Simulation summary

When ordered Hf0.8Ti0.2N (I4/mmm) is calculated with r2SCAN meta-GGA (remark: doubtful: it includes the strain energy of another functional's geometry), the formation energy is -2.0 eV/atom.

When ZrNbZn2 (Amm2) is calculated with r2SCAN meta-GGA, the formation energy is -0.1 eV/atom.

We ran r2SCAN+rVV10 on ordered In0.25Ga0.75Se0.75S0.25 (P3m1) (+1.5% uniaxial strain along [0001]) and found that its theoretical band gap is 1.4 eV.

When zinc monosulfide (P6_3/mmc) is calculated with HSE06@PBE, the theoretical band gap is 1.3 eV. When ZnS (sphalerite, F-43m) is measured, the band gap is 3.6 eV.

We ran r2SCAN meta-GGA on IrPt2PdSi4 (Pm) (+2% biaxial strain in the (001) plane) and found that its density of states within about 0.2 eV of the Fermi level is 0.228 states/eV per atom, its energy relative to the unstrained cell is 11.24 meV/atom and its mean in-plane stress, positive in tension is 5.877 GPa.

We ran r2SCAN meta-GGA on KAg3Se2 (C2/m) (-1.5% biaxial strain in the (010) plane) and found that its volume is 24 Å³/atom. As measured, unstrained KAg3Se2 (C2/m) has a volume of 23.98 Å³/atom (diffraction).

When Cs2TiGe3O9 (P6_3/m) (+0.75% biaxial strain in the (0001) plane) is calculated with DFT (PBE), the theoretical smallest direct gap is 3.037 eV.

We ran PBE+D3(BJ) on 1T-PtSe2 (P-3m1) and found that its volume is 20 Å³/atom. Experiment gives it a volume of 20.18 Å³/atom (diffraction).

We ran PET-OMat-S (machine-learned potential) on Fe3Co2Pd (P4/mmm) and found that its shear modulus (Hill average) is 68.64 GPa, its Young's modulus (Hill average) is 181.9 GPa, its elastic constant C11 is 231.9 GPa, its elastic constant C12 is 126.8 GPa, its elastic constant C13 is 152.3 GPa and its elastic constant C33 is 239.0 GPa.

When ordered FeS0.5Se0.5 (P4mm) is calculated with r2SCAN meta-GGA, the density of states within about 0.2 eV of the Fermi level is 0.574 states/eV per atom and the mean Fermi velocity is 2.896 10⁵ m/s.

We ran HSE06@PBE on Al2Se3 (P-3m1) and found that its theoretical band gap is 1.0 eV. Measurements on Al2Se3 (wurtzite, P63mc) find a band gap of 3.1 eV (298 K).

We ran DFT (PBEsol) on tetragonal strontium titanium trioxide (I4/mcm) and found that its volume is 12 Å³/atom. In experiments on it, the volume is 11.84 Å³/atom (diffraction).